Simulation summary

PBEsol predicts that TbLaCo4 (F-43m) has an a-axis lattice constant of 7.050 Å.
PBE predicts that aluminum replacing germanium (Al_Ge) in GeSi2O6 (C2) (site fraction 1/4) has an a-axis lattice constant of 8.900 Å, a lattice parameter b of 5.020 Å, a lattice parameter c of 5.589 Å, an average nearest-neighbor distance at the 4-coordinate dopant site of 1.752 Å and a per-atom volume change ΔV/V0 of 1.751 %.
PBE gives ZnS (P3m1) an a-axis lattice constant of 3.846 Å and a lattice parameter c of 6.308 Å.
PBE gives TaNbO5 (P2_1/m) an a-axis lattice constant of 3.950 Å, a lattice parameter b of 3.856 Å, a lattice parameter c of 13.07 Å, a mass per unit volume of 5.905 g/cm^3, an average distance from each atom to its closest neighbor of 1.888 Å and an angle between the a and c axes of the conventional cell of 90.06 °.
LDA gives MgCdZn2O4 (Pmm2) (under -3% of biaxial strain in the (100) plane ({100} on the underlying tetragonal axes)) an a-axis lattice constant of 3.373 Å, a lattice parameter b of 6.398 Å and a lattice parameter c of 4.461 Å.
PBEsol predicts that N substituting for O (next to 1 Cu) in Ag3Cu5O4 (Pm) (25% N) has an a-axis lattice constant of 4.408 Å, a lattice parameter b of 6.356 Å, a lattice parameter c of 6.058 Å, an average distance from the dopant site to its nearest neighbor of 1.780 Å and a per-atom volume change ΔV/V0 of -1.166 %.
Experiment gives TiNBr (Pmmn) a = 3.927, b = 3.349, c = 8.332 Å (on the paper's own axes). PBE+D3(BJ) predicts that α-TiNBr (Pmmn) has an a-axis lattice constant of 3.350 Å, a lattice parameter b of 3.927 Å, a lattice parameter c of 8.243 Å, a mass per unit volume of 4.343 g/cm^3, an average distance from each atom to its closest neighbor of 2.200 Å and an average spacing between neighboring layers of 8.243 Å.
PBEsol gives gold replacing zinc (Au_Zn) (next to 3 S and 1 Se) in CdZn2S2Se (P3m1) (site fraction 1/8) an a-axis lattice constant of 3.976 Å, a lattice parameter c of 9.753 Å, an average nearest-neighbor distance at the 4-coordinate dopant site of 2.485 Å and a per-atom volume change ΔV/V0 of 0.737 %.
r2SCAN gives oxygen replacing nitrogen (O_N) (site 1 of 3) in Sc3In2N5 (C2/m) (site fraction 1/15) an a-axis lattice constant of 10.69 Å, a lattice parameter b of 3.244 Å, a lattice parameter c of 7.939 Å, an average nearest-neighbor distance at the 6-coordinate dopant site of 2.338 Å and a per-atom volume change ΔV/V0 of 0.004 %.
LDA predicts that gold replacing zinc (Au_Zn) in chalcopyrite ZnSnP2 (site fraction 1/8) has an a-axis lattice constant of 5.560 Å, a lattice parameter c of 11.25 Å, an average nearest-neighbor distance at the 4-coordinate dopant site of 2.387 Å and a per-atom volume change ΔV/V0 of 0.518 %.
When NiFe (P4/mmm) is measured, a = 2.533, c = 3.582 Å (tetrataenite, tetraauricupride type, primitive tetragonal cell, Z=1). When NiFe (tetrataenite, P4/mmm) is measured, the density is 8.28 g/cm³. PBEsol predicts that tetrataenite (NiFe) has an a-axis lattice constant of 2.468 Å, a lattice parameter c of 3.533 Å, a mass per unit volume of 8.836 g/cm^3, an average distance from each atom to its closest neighbor of 2.468 Å and a minimum nearest-neighbour distance of 2.468 Å.
PBE gives AuGaAl (F-43m) an a-axis lattice constant of 6.116 Å, a mass per unit volume of 8.527 g/cm^3, an average distance from each atom to its closest neighbor of 2.648 Å and a minimum nearest-neighbour distance of 2.648 Å.
PBE gives a 2D slab of Sn2PtS4Se2 an a-axis lattice constant of 3.728 Å, a lattice parameter b of 19.23 Å and a z_max − z_min of the atomic positions of 3.014 Å.
Measurements on PdSi (Pnma) find a = 5.65, b = 3.4, c = 6.15 Å (powder, X-ray diffraction, on the paper's own axes) and a density of 7.69 g/cm³. PBE gives MnP-type PdSi an a-axis lattice constant of 5.621 Å, a lattice parameter b of 3.465 Å, a lattice parameter c of 6.201 Å, a mass per unit volume of 7.397 g/cm^3, an average distance from each atom to its closest neighbor of 2.459 Å and a minimum nearest-neighbour distance of 2.459 Å.
PBE predicts that antimony replacing selenium (Sb_Se) in Zn3Se2S (Imm2) (25% Sb-doped) has an a-axis lattice constant of 3.870 Å, a lattice parameter b of 12.23 Å, a lattice parameter c of 5.890 Å, an average nearest-neighbor distance at the 4-coordinate dopant site of 2.611 Å and a per-atom volume change ΔV/V0 of 3.708 %.
PBEsol gives indium replacing silicon (In_Si) (next to 2 Si and 4 Ti) in Ti3WSi8 (C2) (site fraction 1/24) (remark: doubtful) an a-axis lattice constant of 3.513 Å, a lattice parameter b of 13.43 Å and a lattice parameter c of 7.177 Å.
PBE predicts that zinc replacing gallium (Zn_Ga) in wurtzite GaN (25% Zn-doped) has an a-axis lattice constant of 3.213 Å, a lattice parameter c of 5.317 Å, an average nearest-neighbor distance at the 4-coordinate dopant site of 2.013 Å and a per-atom volume change ΔV/V0 of 1.004 %.
PBE gives zinc replacing cobalt (Zn_Co) (next to 6 Co, 6 Ge and 1 Si) in Co4SiGe3 (R3) (biaxially strained by +1% in the (0001) plane ({111} in cubic notation), 25% replaced by zinc) an a-axis lattice constant of 6.568 Å, a lattice parameter c of 8.199 Å, an average nearest-neighbor distance at the 13-coordinate dopant site of 2.683 Å and a per-atom volume change ΔV/V0 of 4.513 %.
Measurements on KHF2 (I4/mcm) find a = 5.67, c = 6.81 Å (tetragonal). r2SCAN predicts that tetragonal KHF2 has an a-axis lattice constant of 5.614 Å and a lattice parameter c of 6.728 Å.
Measurements on SrTaO3 (Pm-3m) find a = 4.05 Å (film, 74 nm, FFT of cross-sectional TEM image). PBEsol predicts that cubic perovskite SrTaO3 (Pm-3m) has an a-axis lattice constant of 4.023 Å, a mass per unit volume of 8.075 g/cm^3, an average distance from each atom to its closest neighbor of 2.178 Å and a mean interatomic distance between tantalum and its 6 nearest neighbouring atoms of 2.011 Å.
PBE predicts that Ta4WTiC6 (C2/m) has an a-axis lattice constant of 5.436 Å, a lattice parameter b of 9.415 Å, a lattice parameter c of 5.437 Å, a mass per unit volume of 13.01 g/cm^3, an average distance from each atom to its closest neighbor of 2.206 Å and an angle between the a and c axes of the conventional cell of 109.5 °.
PBEsol predicts that InAlPAs (R3m) (-1.5% biaxial strain in the (0001) plane, indexed on the ordered cell) has an a-axis lattice constant of 4.014 Å and a lattice parameter c of 20.27 Å.
r2SCAN+rVV10 predicts that arsenic replacing selenium (As_Se) (site 3 of 6) in NbWSSe3 (P3m1) (4.17% As-doped) has an a-axis lattice constant of 3.353 Å, a lattice parameter c of 25.62 Å, an average nearest-neighbor distance at the 3-coordinate dopant site of 2.535 Å and a per-atom volume change ΔV/V0 of 0.007 %.
LDA gives germanium replacing antimony (Ge_Sb) (next to 2 Al and 2 Ga) in GaAl3Sb4 (P-4m2) (site fraction 1/16) an a-axis lattice constant of 4.292 Å, a lattice parameter c of 12.23 Å, an average nearest-neighbor distance at the 4-coordinate dopant site of 2.452 Å and a per-atom volume change ΔV/V0 of -1.376 %.
PBE+D3(BJ) predicts that AsPS3 (P2_1/c) has an a-axis lattice constant of 4.140 Å, a lattice parameter b of 9.397 Å, a lattice parameter c of 11.80 Å, a mass per unit volume of 3.094 g/cm^3, an average distance from each atom to its closest neighbor of 2.169 Å and an angle between the a and c axes of the conventional cell of 109.1 °.
Experimentally, In2Ge2O7 (C2/m) has a = 6.647, b = 8.773, c = 4.918 Å (300 K, X-ray diffraction, on the paper's own axes). PBE predicts that thortveitite-type In2Ge2O7 (C2/m) has an a-axis lattice constant of 6.740 Å, a lattice parameter b of 8.988 Å, a lattice parameter c of 5.026 Å, a mass per unit volume of 5.438 g/cm^3, an average distance from each atom to its closest neighbor of 1.848 Å and an angle between the a and c axes of the conventional cell of 102.4 °.
In the lab, K2MnTe2 (Ibam) shows a = 7.478, b = 14.105, c = 6.873 Å (diffraction, on the paper's own axes). PBE gives K2MnTe2 (Ibam) an a-axis lattice constant of 7.496 Å, a lattice parameter b of 14.31 Å, a lattice parameter c of 7.004 Å, a mass per unit volume of 3.434 g/cm^3, an average distance from each atom to its closest neighbor of 3.087 Å and a mean interatomic distance between manganese and its 4 nearest neighbouring atoms of 2.760 Å.
r2SCAN+D3(BJ) gives HfTiS4 (C2/c) an a-axis lattice constant of 11.55 Å, a lattice parameter b of 7.042 Å, a lattice parameter c of 6.088 Å, a mass per unit volume of 4.756 g/cm^3, an average distance from each atom to its closest neighbor of 2.450 Å and an angle between the a and c axes of the conventional cell of 90.00 °.
Experimentally, CuP2 (P21/c) has a = 5.8, b = 4.806, c = 7.526 Å (X-ray diffraction, on the paper's own axes). PBEsol gives CuP2 (P2_1/c) an a-axis lattice constant of 5.745 Å, a lattice parameter b of 4.767 Å and a lattice parameter c of 7.431 Å.
r2SCAN gives cadmium replacing aluminum (Cd_Al) (site 2 of 6) in Al3PAs2 (Cm) (site fraction 1/18) an a-axis lattice constant of 17.37 Å, a lattice parameter b of 3.977 Å, a lattice parameter c of 7.950 Å, an average nearest-neighbor distance at the 4-coordinate dopant site of 2.575 Å and a per-atom volume change ΔV/V0 of 1.150 %.
PBEsol predicts that CrFeSeTe (P3m1) has an a-axis lattice constant of 3.852 Å, a lattice parameter c of 5.301 Å, a mass per unit volume of 7.664 g/cm^3, an average distance from each atom to its closest neighbor of 2.521 Å and a minimum nearest-neighbour distance of 2.509 Å.
Measurements on LuAu3Al7 (R-3c) find a = 7.991 Å (single crystal, 295 K, single-crystal X-ray diffraction). r2SCAN gives LuAu3Al7 (R-3c) an a-axis lattice constant of 8.015 Å and a lattice parameter c of 20.90 Å.